With PET-OMat-S (machine-learned potential), we obtain for triclinic RbCdSbBr₅Cl [P1, no. 1] a GH of 4.46 GPa, a polycrystalline Young's modulus (Hill) of 11.80 GPa, a maximum phonon frequency at Γ (simulation cell) of 200.2 cm-1, an energy relative to the composition-weighted average of RbCdSbCl₆ and RbCdSbBr₆ in their P312 forms of -0.066 meV atom⁻¹, a Poisson's ratio (Hill) of 0.324 and a vL (polycrystal) of 2.189 km/s. With PET-OMat-S (machine-learned potential), we obtain for monoclinic MnPt₄Fe₂Co₃ [P2/m, no. 10] a formation energy from the elements of -0.1 eV atom⁻¹. With HSE06 hybrid DFT, we obtain for TiCoAs [Pnma] a density of states within about 0.4 eV of the Fermi energy of 0.249 states/eV per atom. With HSE06 hybrid DFT, we obtain for a neutral Zn-on-Sc antisite in tetragonal ScPt₂Zn [I4/mmm, no. 139] (32-atom cell) a density of states within about 0.4 eV of the Fermi energy of 0.233 states/eV per atom. With r2SCAN meta-GGA, we obtain for rhombohedral Ga₃AlB₃N₇ [R3m, no. 160] a computed largest eigenvalue gap in the neighborhood of the Fermi level of 3.261 eV and a computed energy gap between occupied and unoccupied states of 3.261 eV. With HSE06 hybrid DFT, we obtain for Sb substituting for P in wurtzite InP [P63mc] (5.56% Sb) a computed largest eigenvalue gap in the neighborhood of the Fermi level of 1.270 eV and a computed energy gap between occupied and unoccupied states of 1.270 eV. In experiments on InP (P63mc), the band gap is 1.42 eV (nanostructure, 300 K, photoluminescence). With r2SCAN meta-GGA, we obtain for a neutral Br monovacancy (next to 3 Ca) in a sheet of Ca₂MnBr₆ (27-atom cell) a net magnetic moment of the simulation cell (spin only) of 14 Bohr magnetons and a highest spin magnetic moment among all atomic sites of 4.440 Bohr magnetons. Calculations on Mg incorporated on the Cu sublattice in tetragonal SrCu₄As₂ [P4₂/mnm, no. 136] (1 in 16) with HSE06 hybrid DFT yield a substitution energy of -0.6 eV. With HISS, we obtain for the monoclinic Cd₃ZnS₃Se(010) surface [Cm, no. 8] (6.1 Å film) a computed direct gap Eg,dir of 3.422 eV. Calculations on Au substituting for Hg (site 2 of 2) in CuHg2AlS4 [I-4] (1 in 10) with r2SCAN meta-GGA yield a net magnetic moment of the simulation cell (spin only) of 0.998 Bohr magnetons and a highest spin magnetic moment among all atomic sites of 0.161 Bohr magnetons. With r2SCAN meta-GGA, we obtain for the monoclinic SrTeF₆(100) surface [C2/m, no. 12] (8.9 Å film) an ionisation energy of 7.8 eV. With r2SCAN meta-GGA, we obtain for a neutral Tl monovacancy in monoclinic NiTl₂PbO₆ [C2, no. 5] (30-atom cell) a density of states within about 0.4 eV of the Fermi energy of 0.136 states/eV per atom, a spin polarisation near the Fermi level of -40.04 %, a net magnetic moment of the simulation cell (spin only) of 3.001 Bohr magnetons and a highest spin magnetic moment among all atomic sites of 0.819 Bohr magnetons. With HSE12s, we obtain for cubic Co₄B₆O₁₃ [I4̄3m, no. 217] (remark: not the ground state) a computed largest eigenvalue gap in the neighborhood of the Fermi level of 5.616 eV, a computed energy gap between occupied and unoccupied states of 5.616 eV and a highest spin magnetic moment among all atomic sites of 2.682 Bohr magnetons. Calculations on rhombohedral ScInO₃ [R3̄, no. 148] with r2SCAN meta-GGA yield a cell volume per atom of 13 Å3/atom. With HSE06 hybrid DFT, we obtain for the (100) surface of Ni3CuAl2 [Cmmm] (3.5 Å film) a density of states within about 0.2 eV of the Fermi energy of 0.446 states/eV per atom. With r2SCAN meta-GGA, we obtain for Hg incorporated on the Zn sublattice (site 2 of 6) in rhombohedral CdZn₆S₇ [R3m, no. 160] (1 in 18) a substitution energy of 1.6 eV. Calculations on monoclinic MnFe₃Pt₄Ni₅ [Cm, no. 8] with r2SCAN meta-GGA yield a D_calc of 12.93 g/cm^3, an average nearest-neighbor distance of 2.490 Å, a unit cell dimension a of 13.37 Å, a unit-cell parameter b of 3.725 Å, a c lattice constant of 9.423 Å and a β (conventional cell) of 134.8 deg. With HSE06 hybrid DFT, we obtain for the tetragonal MgCd₄S₅(100) surface [I4̄m2, no. 119] (4.1 Å film) a CBM depth below vacuum of 3.4 eV. Calculations on monoclinic Nb₆Co₅Rh [C2/m, no. 12] with GAM yield a density of states within about 0.4 eV of the Fermi energy of 1.142 states/eV per atom. With HSE06 hybrid DFT, we obtain for monoclinic BaSrIn₄O₈ [Pm, no. 6] an average nearest-neighbor distance around Ba (CN = 7) of 2.742 Å and an average nearest-neighbor distance around Sr (CN = 7) of 2.711 Å. With r2SCAN+D3(BJ), we obtain for a sheet of tetragonal OsO₂Cl₂ [I4/mmm, no. 139] (1 layer) (remark: doubtful) a cleavage energy Ecl of 0.3 J m⁻². Calculations on trigonal W₂Mo₂S₃Te₅ [P3m1, no. 156] with r2SCAN meta-GGA yield a computed energy gap between occupied and unoccupied states of 0.000 eV. Calculations on MgHfN2 [Fdd2] with HSE06 hybrid DFT yield a unit cell dimension a of 6.808 Å, a unit-cell parameter b of 6.810 Å, a c lattice constant of 9.625 Å, a D_calc of 6.872 g/cm^3, an average nearest-neighbor distance of 2.066 Å and an average nearest-neighbor distance around Mg (CN = 4) of 2.124 Å. With DFT-LDA, we obtain for ScIn2AlGaN5 [Cm] a computed Eg of 1.5 eV.